Computed values

We ran GGA-PBEsol on ordered Ge0.625Si0.375 (R3m) (remark: without LO-TO splitting) and found that its highest optical phonon frequency at Γ is 400 cm⁻¹. When Ga2Al5As5Bi2 (R3m) is calculated with GFN1-xTB (tight binding), the V/N is 26 Å^3/atom. When unstrained Ca3SiO (Imma) is measured, the band gap is 0.87 eV (powder, diffuse reflectance). When Ca3SiO (Imma) (+2% isotropic strain within the (001) plane) is calculated with optPBE-vdW, the calculated lowest direct band-gap energy E_dir is 0.163 eV. When MgAg2SnS4 (P-42m) is calculated with PET-OMat-S (machine-learned potential), the GH is 16.23 GPa, the Young's modulus (Voigt–Reuss–Hill average) is 44.05 GPa, the elastic constant C11 is 63.08 GPa, the elastic constant C12 is 46.04 GPa, the elastic constant C13 is 44.31 GPa and the elastic constant C33 is 66.55 GPa. We ran GGA-PBEsol on AlIr2NbSr (I-4m2) and found that its elastic constant C33 is 198.9 GPa, its elastic constant C44 is 36.21 GPa, its unscreened plasma energy averaged over polarisation directions is 3.171 eV, its in-plane Drude plasma frequency is 3.224 eV, its ħω_p,c is 3.060 eV and its orientation-averaged ρλ product is 16.36 10⁻¹⁶ Ω m². When Cu3Au-type Mn3Ge (+2% biaxial strain parallel to (001), zero out-of-plane strain) is calculated with HSEsol (remark: doubtful), the softest optical mode frequency at q = 0 (negative if unstable) is 145.6 cm⁻¹. We ran GGA-PBEsol on GaPt6Ge (I-42m) and found that its phonon-limited basal-plane resistivity at 300 K is 42.64 micro-ohm cm, its phonon-limited resistivity along the c axis at 300 K is 51.57 micro-ohm cm, its electron-phonon coupling constant λ is 0.377 and its electronic mean free path at T = 300 K is 4.300 nm. We ran MS0 on AlInBP3 (P3m1) and found that its formation energy from the elements is -0.2 eV atom⁻¹.